Crystal & Space group & System & Method & Remark & Result & measured \\
\hline
Sc3ZrGe2C2 & P3m1 & Ti substituting for Zr, 1 in 4 & PBEsol & - & substitution energy 0.07 eV & - \\
TiMoSeTe$_3$ & No. 12 & - & HSE06 & - & calculated E$_g$ 0.00 eV & - \\
ordered WSnTe$_{1.5}$S$_{2.5}$ & No. 1 & - & BEEF-vdW & doubtful: it includes the strain energy of another functional's geometry & ΔH$_f$ -0.17 eV/atom & - \\
3R-ScCuO$_2$ (11$\bar{2}$0) surface & - & 6.4 Å film & HISS & - & calculated E$_g$ 4.16 eV & bulk ScCuO2 (3-layer polytype, R-3m): optical gap = 3.88 eV (powder, UV-vis absorption spectra) \\
Pt-In compound PtIn$_2$ & - & (101) thin film, about 11 Å thick, with Al for the outermost In & PBEsol & doubtful & D(E) averaged from about 0.2 eV below to about 0.2 eV above E$_F$ 0.493 states/eV per atom & - \\
ordered W$_{0.75}$Mo$_{0.25}$O$_2$ & No. 8 & neutral W vacancy defect (Vac$_{\mathrm{W}}$) (site 1 of 3), 36-atom cell, from the pure elements & PBEsol & - & energy of formation 0.82 eV & - \\
Sc$_4$GeO$_8$ & No. 12 & - & PBEsol & - & min. optical phonon freq. at Γ (imag. as negative) 102.3 cm-1 & - \\
Al$_6$As$_5$Sb & No. 25 & - & DD-RSH-CAM & - & calculated maximum bandgap in the neighbourhood of the Fermi energy 1.563 eV; calculated gap between the highest occupied and lowest unoccupied levels 1.563 eV & - \\
hafnium germanide (Hf$_2$Ge) & No. 140 & Be on the Ge site (Be$_{\mathrm{Ge}}$), 1 in 8 & PBEsol & - & D(E) averaged from about 0.4 eV below to about 0.4 eV above E$_F$ 0.607 states/eV per atom & - \\
lanthanum iron fluoride (LaFeF$_6$) & No. 225 & (001) surface, 8.5 Å film & HSE12 & - & magnetic moment per atom 0.62 μB/atom & - \\
Ba2Mg6Si2Ge & Amm2 & - & LDA & - & D(E) averaged from about 0.4 eV below to about 0.4 eV above E$_F$ 0.395 states/eV per atom & - \\
chromium iron silicide (CrFeSi) & No. 216 & Bi on the Si site (Bi$_{\mathrm{Si}}$), 1 in 16 & r2SCAN & doubtful: the moment doesn't fit the electron count, so bands are partly filled on this k-mesh & net μ$_{spin}$ per cell 0.778 μ_B; highest spin magnetic moment among all atomic sites 0.503 μ_B & - \\
Ti5NbCo4 & P4/mmm & (110) surface, 6.3 Å film & r2SCAN & doubtful & workfunction 4.16 eV & - \\
PtS & P42/mmc & Ca substituting for Pt, 1 in 16 & r2SCAN & - & substitution energy -2.39 eV & - \\
Ca-Sc-In compound CaSc$_2$In$_3$ & No. 123 & - & LDA & - & D(E) averaged from about 0.4 eV below to about 0.4 eV above E$_F$ 0.729 states/eV per atom & - \\
D022 tantalum trialuminide & - & Pd on the Ta site (Pd$_{\mathrm{Ta}}$), 1 in 9 & PBEsol & - & substitution energy 0.15 eV & - \\
D03 Mg$_3$Pr & - & - & r2SCAN & - & highest spin magnetic moment among all atomic sites 2.297 μ_B & - \\
calcium palladium platinum germanide (CaPdPtGe$_2$) & No. 119 & Ni on the Pd site (Ni$_{\mathrm{Pd}}$), 1 in 5 & r2SCAN & - & substitution energy 0.44 eV & - \\
ordered HfSnS$_{2.5}$Se$_{1.5}$ & No. 156 & neutral Hf self-interstitial (Hf$_{\mathrm{i}}$), 48-atom cell & HSE06+D3(BJ) & doubtful & net μ$_{spin}$ per cell 0.500 μ_B; highest spin magnetic moment among all atomic sites 0.069 μ_B & - \\
V7CrC4O4 & Cm & - & PBEsol & - & D(E) averaged from about 0.4 eV below to about 0.4 eV above E$_F$ 0.696 states/eV per atom; spin polarisation near the Fermi level 6.89 %; highest spin magnetic moment among all atomic sites 0.979 μ_B & - \\
AuSb & Pnma & (010) surface, 7.6 Å film & PBEsol & - & average distance from each atom to its closest neighbor 2.722 angstrom; separation of the film's two opposite outermost atomic planes 6.065 angstrom; shortest interatomic distance 2.686 angstrom & - \\
Cd$_2$Hg$_4$Se$_3$Te$_3$ & No. 8 & Li on the Hg site (Li$_{\mathrm{Hg}}$) (next to 2 Se and 2 Te), 1 in 12 & r2SCAN & - & a 7.738 angstrom; lattice parameter b 13.45 angstrom; cell length c 7.762 angstrom; average bond length at the dopant site (4 nearest neighbors) 2.637 angstrom; ΔV/V (per-atom volumes) -1.580 % & - \\
sillimanite (Al$_2$SiO$_5$) & - & Fe on the Al site (Fe$_{\mathrm{Al}}$) (6-fold site), 1 in 8 & WC & - & net μ$_{spin}$ per cell 5 μ_B; highest spin magnetic moment among all atomic sites 4.083 μ_B & - \\
Al6 Co1 Cu2 Rh1 & P3m1 & - & LDA & - & D(E) averaged from about 0.4 eV below to about 0.4 eV above E$_F$ 0.344 states/eV per atom & - \\